{"formula": "Ca2SrP2", "sg": "P-3m1", "xc": "r2SCAN+rVV10", "magnetic moment [μB/atom]": 0.00}
{"formula": "BiRhSm", "sg": "Pnma", "xc": "r2SCAN meta-GGA", "shear modulus G [GPa]": 33, "elastic modulus (E) [GPa]": 90}
{"formula": "MAX-phase AlCr2C", "measured": "bulk modulus = 138 GPa (polycrystal, ultrasonic speeds of sound)", "xc": "DFT (PBEsol)", "B_0 [GPa]": 203}
{"formula": "Cd5TeS4", "sg": "I-4m2", "xc": "r2SCAN meta-GGA", "B_0 [GPa]": 56}
{"formula": "Ti4ZnGa11", "sg": "P4mm", "xc": "r2SCAN meta-GGA", "shear modulus G [GPa]": 75, "elastic modulus (E) [GPa]": 183}
{"formula": "VSe2I2(001) surface", "sg": "C2/m", "xc": "r2SCAN+rVV10", "ionization potential [eV]": 5.68}
{"formula": "Ga16PdPb7Te16Se16", "sg": "P1", "xc": "HSEsol", "heat of formation [eV atom⁻¹]": -0.51}
{"formula": "In5SnSb3Te", "sg": "P1", "case": "(232) surface", "xc": "r2SCAN+rVV10", "specific surface energy [J m⁻²]": 0.54}
{"formula": "V5Si4", "sg": "P41212", "xc": "r2SCAN meta-GGA", "shear modulus G [GPa]": 90, "elastic modulus (E) [GPa]": 229}
{"formula": "Cu2KS3", "sg": "Cmcm", "xc": "r2SCAN meta-GGA", "heat of formation [eV atom⁻¹]": -0.56}
{"formula": "In3Rh4La2", "sg": "Cmce", "xc": "r2SCAN meta-GGA", "B_0 [GPa]": 111}
{"formula": "MgB7", "sg": "Imma", "case": "boron-site palladium", "xc": "r2SCAN, against HSE06's band edges", "donor level below the CBM [eV]": 0.52, "acceptor level position above E_v [eV]": 2.09, "deepest defect energy level (above the VBM or below the CBM, whichever is closer) [eV]": 0.95}